First-principles data

Compound & Space group & System & Theory & Remark & Result & observed \\
\hline
CrSi & P213 & - & r²SCAN & - & volume 11.8 Å³ per atom & volume = 12.33 Å³/atom (diffraction) \\
CoFe & Pm-3m & +3% uniaxial strain along [111], other dimensions held & RPBE & doubtful & mean Fermi velocity 3.901 10⁵ m/s & - \\
oldhamite (CaS) & - & - & HSE06@PBE & - & computed smallest direct gap 4.478 eV & smallest direct gap = 5.3 eV \\
ZnPbO$_2$ & P4mm & -0.8% uniaxial strain along [110] & HSE06@PBE & - & computed smallest direct gap 3.079 eV & - \\
Y$_3$TaO$_7$ & Cmcm & - & PBEsol & doubtful & mean electron effective mass 0.95 electron masses & - \\
Ba$_2$SbVO$_6$ & P4/mmm & spins alternating (001) planes & PBE & - & largest spin moment on one atom 1.333 μB; energy relative to the ferromagnetic start -4.42 meV per V atom & - \\
Sc$_2$TlP$_3$ & P-6m2 & - & MACE-MPA-0 (machine-learned potential) & - & volume 21.0 Å³ per atom & - \\
NbRe$_3$S$_4$Te$_4$ & R3m & - & PBE & doubtful: it includes the strain energy of another functional's geometry & formation energy -0.48 eV per atom & - \\
Ga$_2$BAl$_3$N$_6$ & P31m & - & PET-OMAD-S (machine-learned potential) & - & volume 9.8 Å³ per atom & - \\
ordered Si$_{0.5}$Sn$_{0.5}$ & Pmma & -2.4% biaxial strain in the (001) plane & PET-MAD-S 1.6 (machine-learned potential) & without LO-TO splitting & highest zone-center phonon frequency 454 cm⁻¹ & - \\
CuO & Cmcm & at 1 GPa & LDA & - & density of states within about 0.4 eV of the Fermi level 0.839 states/eV per atom; enthalpy relative to the P63/mmc structure -33.65 meV/atom & - \\
HfZrO4 & I41/a & - & HSE06@PBE & - & computed smallest direct gap 6.327 eV & - \\
Cs2LiMoF6 & Fm-3m & - & HSE06@PBE & - & computed band gap 4.25 eV & - \\
gamma-Ge$_3$N$_4$ & - & +2% biaxial strain in the (111) plane & PET-OMat-S (machine-learned potential) & - & volume 10.6 Å³ per atom & - \\
Ag$_2$CuSn & P2$_1$/m & - & PBEsol+D3(BJ) & doubtful: the k-mesh, or the interpolation on it, may be too coarse & density of states within about 0.2 eV of the Fermi level 0.263 states/eV per atom & - \\
Cs$_4$ZrSnI$_{12}$ & R-3m & +2.25% biaxial strain in the (11-20) plane & HSE06@PBE & - & computed smallest direct gap 1.349 eV & - \\
ErCoAgB2 & I-4m2 & - & PBE & - & net magnetic moment 0.50 μB per atom & - \\
GaB$_2$N$_2$P & Amm2 & - & LDA & - & computed smallest direct gap 0.902 eV & - \\
Sr$_2$TiSnO$_6$ & Fm-3m & at 4.5 GPa & vdW-DF-C09 & - & volume 12.4 Å³ per atom & - \\
SrV$_2$Ru$_2$O$_9$ & Cmc2$_1$ & - & PBE+U & - & volume 12.4 Å³ per atom & - \\
HfMoCo$_2$Si$_2$ & Pmc2$_1$ & +1.5% biaxial strain in the (001) plane & PBEsol & - & computed band gap 0.00 eV & - \\
ScNi$_6$C$_2$Te$_2$ & Pm & - & r²SCAN & doubtful: it includes the strain energy of another functional's geometry & formation energy -0.05 eV per atom & - \\
fluorite-type SiO2 & Fm-3m & - & r²SCAN & - & volume 7.8 Å³ per atom & SiO2 (P3121): volume = 12.62 Å³/atom (diffraction) \\
B2 NiZn & - & - & PBEsol & - & density of states within about 0.2 eV of the Fermi level 0.574 states/eV per atom; energy relative to the P4/mmm structure 16.37 meV/atom & - \\
Al$_3$PAs$_2$ & P3m1 & - & LDA & - & bulk modulus 80 GPa & - \\
NiAl2O4 & Fd-3m & - & PBEsol & - & bulk modulus 205 GPa & - \\
La$_4$Mn$_3$FeSi$_4$ & Pmm2 & +1.5% biaxial strain in the (001) plane & LAK & - & net magnetic moment 0.85 μB per atom & - \\
delta′-NbN & P63/mmc & - & PBEsol & - & bulk modulus 342 GPa & NbN (hexagonal epsilon-NbN, P63/mmc): bulk modulus = 373.3 GPa (ceramic, 300 K, ultrasonic interferometry) \\
Co$_{10}$B$_4$CTe & I422 & -1% biaxial strain in the (001) plane & PBE & - & net magnetic moment 0.21 μB per atom & - \\
ordered MoS$_{0.75}$Se$_{0.5}$Te$_{0.75}$ & P3m1 & - & PBE+D3(BJ) & - & formation energy -0.60 eV per atom & - \\
A-type Lu$_2$O$_3$ & - & - & MACE-MPA-0 (machine-learned potential) & - & shear modulus (Hill average) 55.12 GPa; Young's modulus (Hill average) 148.8 GPa; elastic constant C11 283.4 GPa; elastic constant C12 157.4 GPa; elastic constant C13 107.5 GPa; elastic constant C33 210.5 GPa & Lu2O3 (Ia-3): Young's modulus = 204 GPa; Lu2O3 (Mn2O3 type, Ia-3): shear modulus = 69.31 GPa (polycrystal, 293 K, 96% dense, resonance) \\
NaCr$_2$O$_4$ & I4$_1$/amd & on the lattice of NaMo2O4 & PBEsol & - & net magnetic moment 0.00 μB per atom & - \\